First-principles data

In the lab, C22H4O2F8 (P-1) shows a volume of 11.08 Å³/atom (296 K, diffraction). According to HSE06+D3, C22H4O2F8 in No. 2 has a volume of 11 Å³/atom.

According to DFT-r2SCAN, ScMgMo in No. 129 has a volume of 20 Å³/atom.

According to DFT-r2SCAN, FeCo6Ga5 in Cmmm has a volume of 12 Å³/atom.

At the DFT-r2SCAN level, K3AlO3 in C2/m shows a volume of 17 Å³/atom.

At the r2SCAN+U level, Ni2O(SO4) in No. 141 shows a volume of 11 Å³/atom.

Measurements on GaP (F-43m) find a volume of 20.24 Å³/atom (diffraction). At the r2SCAN+rVV10 level, 3C-gallium monophosphide shows a volume of 20 Å³/atom.

At the r2SCAN+U level, SrFeSbO5 in No. 15 shows a volume of 14 Å³/atom.

At the DFT-r2SCAN level, NbFeAl in No. 38 shows a volume of 15 Å³/atom.

According to r2SCAN+U, ScTiVO4 in No. 91 has a volume of 12 Å³/atom.

At the DFT-r2SCAN level, Tb2NiGa4Ge2 in I4/mmm shows a volume of 19 Å³/atom.

According to DFT-r2SCAN, Al6Ge5 in No. 167 has a volume of 20 Å³/atom.

When PON9 (P21/c) is measured, the volume is 14.06 Å³/atom (140 K, diffraction). According to HSE06+D3, PON9 in No. 14 has a volume of 14 Å³/atom.

According to DFT-r2SCAN, LaV3O9 in No. 11 has a volume of 13 Å³/atom.

At the r2SCAN+U level, Mn2FeTaO6 in No. 146 shows a volume of 11 Å³/atom.

In the lab, MgCuSb (F-43m) shows a volume of 19.55 Å³/atom (diffraction). According to r2SCAN+rVV10, half-Heusler MgCuSb has a volume of 20 Å³/atom.

At the r2SCAN+U+rVV10 level, Ba8Y4CuMo3O24 in No. 87 shows a volume of 15 Å³/atom.

At the DFT-r2SCAN level, LiTm3In4 in No. 229 shows a volume of 24 Å³/atom.

At the DFT-r2SCAN level, Ti5Sb in P-62m shows a volume of 18 Å³/atom.

According to DFT-r2SCAN, Ni9Si2Sb in No. 123 has a volume of 11 Å³/atom.

In the lab, RbBS3 (P21/c) shows a volume of 23.33 Å³/atom (diffraction). According to DFT-r2SCAN, RbBS3 in No. 14 has a volume of 24 Å³/atom.

At the DFT-r2SCAN level, Ti4Fe3Rh in P4/mmm shows a volume of 14 Å³/atom.

As measured, Bi2WO6 (C2/m) has a volume of 14.40 Å³/atom (diffraction). According to DFT-r2SCAN, bismuth tungsten oxide in No. 12 has a volume of 14 Å³/atom.

At the DFT-r2SCAN level, CsLi2(OH)3 in No. 11 shows a volume of 11 Å³/atom.

According to DFT-r2SCAN, Ca3ScAl8 in P-4m2 has a volume of 20 Å³/atom.

According to DFT-r2SCAN, NdFeRu in No. 74 has a volume of 18 Å³/atom.

Experiment gives SrCaPb (Pnma) a volume of 35.84 Å³/atom (diffraction). At the DFT-r2SCAN level, SrCaPb in No. 62 shows a volume of 36 Å³/atom.

According to DFT-r2SCAN, YMnB4 in Pbam has a volume of 10 Å³/atom.

When TaCo3 (Pm-3m) is measured, the volume is 12.36 Å³/atom (diffraction). At the OFR2 level, γ′-TaCo3 shows a volume of 12 Å³/atom.

At the HSE06+D3 level, LiGe3SbTe5 in No. 160 shows a volume of 26 Å³/atom.

Experiment gives Ta (Im-3m) a volume of 18.06 Å³/atom (diffraction). At the DFT-r2SCAN level, elemental tantalum in No. 229 shows a volume of 18 Å³/atom.

According to DFT-r2SCAN, SrAg3Sb2 in No. 12 has a volume of 25 Å³/atom.

According to DFT-PBEsol, MnCo in No. 123 has a volume of 10 Å³/atom.